Computed values

compound & symmetry & theory & result & observed \\
\hline
NiSi8 & R3m & r2SCAN & formation energy -0.04 eV/atom & - \\
ScP3O9 & R3 & r2SCAN & volume 17.9 Å³/atom & ScP3O9 (I-43d): volume = 14.33 Å³/atom (diffraction) \\
monoclinic CaYNiH$_{5}$ & P2$_{1}$/m & r2SCAN & density 3.97 g/cm³; energy above competing phases -1 meV/atom; cohesive energy 3.44 eV/atom & - \\
rhombohedral Na$_{2}$Pb$_{2}$O$_{3}$ & R3c & r2SCAN & volume 18.9 Å³/atom & - \\
orthorhombic CaTe$_{2}$Br & Cmcm & r2SCAN+rVV10, from the Fermi surface & mean plasma frequency 6.52 eV & - \\
orthorhombic Ac$_{2}$PdPt & Amm2 & r2SCAN & volume 28.0 Å³/atom & - \\
monoclinic Li$_{3}$ClF$_{6}$ & Cm & DD-RSH-CAM & calculated band gap 9.70 eV & - \\
K2LuScS4 & P-3m1 & HSE06 & volume 24.0 Å³/atom & - \\
HfClF3 & P-1 & r2SCAN & electronic permittivity 2.64 & - \\
cubic Ca$_{2}$PdPt & Fm$\bar{3}$m & PBEsol & volume 20.4 Å³/atom & - \\
K3IrCl6 & R-3 & r2SCAN & density 2.88 g/cm³; energy above competing phases 40 meV/atom; cohesive energy 3.37 eV/atom & - \\
elpasolite cesium lithium yttrium chloride & Fm$\bar{3}$m & r2SCAN+rVV10 & highest vibration at Γ, without the longitudinal shift 290 cm⁻¹; strongest Raman line between 120 and 400 cm⁻¹ 141 cm⁻¹; scattering efficiency of the strongest Raman line between 120 and 400 cm⁻¹ 93.0 10⁻⁹ per cm and steradian; scattering efficiency of all the Raman lines between 120 and 400 cm⁻¹, longitudinal ones aside 135.7 10⁻⁹ per cm and steradian; share of the strongest Raman line between 120 and 400 cm⁻¹ in the spectrum's area 68 % & - \\